[PBEsol] (101)-oriented RbInTe2 surface in I4/mcm, No. 140, 11.3 Å film: E_surf = 0.33 J/m2
[PBEsol] monoclinic HfO2 in P21/c, (010) surface, 10.3 Å film: electron affinity = 1.56 eV [observed: HfO2 (phase not stated): electron affinity 2.7 eV]
[RPBE] zinc-blende FeN in F-43m, (110) surface, 5.9 Å film (remark: doubtful: the gap is so narrow that the bands may be crossed or inverted): calculated E_gap = 0.10 eV
[LDA] Zr4Co2FeNiIn2 in Amm2, No. 38 (remark: doubtful: it includes the strain energy of another functional's geometry): heat of formation = -0.42 eV per atom
[LDA] Al2TeSe in R3m, sheet, 3 layers: electron affinity = 4.02 eV
[HSE06] MoN (molybdenum mononitride), thin film exposing the (11-20) face, about 9 Å thick, with W for the outermost Mo: calculated E_gap = 0.00 eV
[RPBE] (100)-oriented W3Ge2Si4 surface in C2/m, No. 12, 17.9 Å film: electron work function = 4.43 eV
[PBE] C54 titanium disilicide, tin atom occupying a silicon lattice site (Sn_Si), under -3% of biaxial strain in the (010) plane, 6.25% Sn: density of states within about 0.4 eV of the Fermi energy = 0.352 states/eV per atom
[LDA] Y3InN4 in R-3m, No. 166, zirconium atom occupying an yttrium lattice site (Zr_Y) (site 1 of 2), 1 in 12 (remark: doubtful: it includes the strain energy of another functional's geometry): substitution energy = -0.21 eV
[PBE] FeCoNi, thin film exposing the (001) face, about 12 Å thick (on the ordered crystal's own axes), with Mo for the outermost Fe: density of states within about 0.2 eV of the Fermi energy = 1.153 states/eV per atom, spin polarization ratio near the Fermi energy = -35.32 %, max. atomic spin moment ms = 2.778 μB
[LDA] (110)-oriented ordered PbS0.4Se0.6 surface in C2/m, No. 12, 16.4 Å film: electron affinity = 3.92 eV
[PW91] ordered InSe0.5S0.5 in P63mc, No. 186: electron band mass = 0.10 mₑ
[SevenNet-0 (machine-learned potential)] GaAlO3 in R32, neutral Al vacancy, 40-atom cell, from the pure elements: formation energy = 11.46 eV
[PBEsol] Y4MgZnS8 in F-43m (remark: doubtful): orientationally averaged electronic relative permittivity εr,∞ = 6.171, long-wavelength refractive index n∞ averaged over polarisation directions = 2.484
[PBEsol] Cu2AlInSn2O8 in C2/m: mean atomic volume = 11.9 Å3/atom
[r²SCAN] GaAl2Bi3 in Imm2, No. 44: mean atomic volume = 32.2 Å3/atom
[PBEsol] Nb4CN2 in I-4m2, No. 119, oxygen atom occupying a nitrogen lattice site (O_N) (site 2 of 2), 1 in 10: substitution energy = -0.92 eV
[PBE] ZrNb3Si2C6 in P3m1, No. 156, nitrogen atom occupying a carbon lattice site (N_C) (site 5 of 6), 4.17% N: density of states within about 0.4 eV of the Fermi energy = 0.300 states/eV per atom
[r2SCAN+D3(BJ)] W2SSe3 in P3m1, Te substituting for Se (site 2 of 3), 1 in 12: substitution energy = 0.95 eV
[LDA] SnPb3Si4C5Ge3 in Pm, No. 6 (remark: doubtful: it includes the strain energy of another functional's geometry): mixing enthalpy with respect to Pm Sn4Si4C5Ge3 and Pm Pb4Si4C5Ge3 = -8.766 meV per atom
[AM05] MoAl5 in R-3c, No. 167, gallium atom occupying an aluminum lattice site (Ga_Al) (next to 9 Al and 3 Mo), 10% Ga: density of states within about 0.4 eV of the Fermi energy = 0.252 states/eV per atom
[PBE+D3(BJ)] NbSeTe in P63mc, sheet, 3 layers (remark: doubtful): electron work function = 5.24 eV
[PBE] GaSb (gallium(III) antimonide), (110) facet, 17.6 Å film: calculated smallest valence-to-conduction band gap at the same k-point = 0.372 eV [observed: bulk GaSb (zinc blende, F-43m): band gap 0.81 eV (0 K, low-temperature photoluminescence)]
[PBE] LiCrRu2 in Fm-3m, No. 225, nickel atom occupying a ruthenium lattice site (Ni_Ru), 1 in 16: lattice parameter a = 5.815 angstrom, average of the 8 shortest interatomic distances from the doping site = 2.511 angstrom, ΔV/V (per-atom volumes) = -0.554 %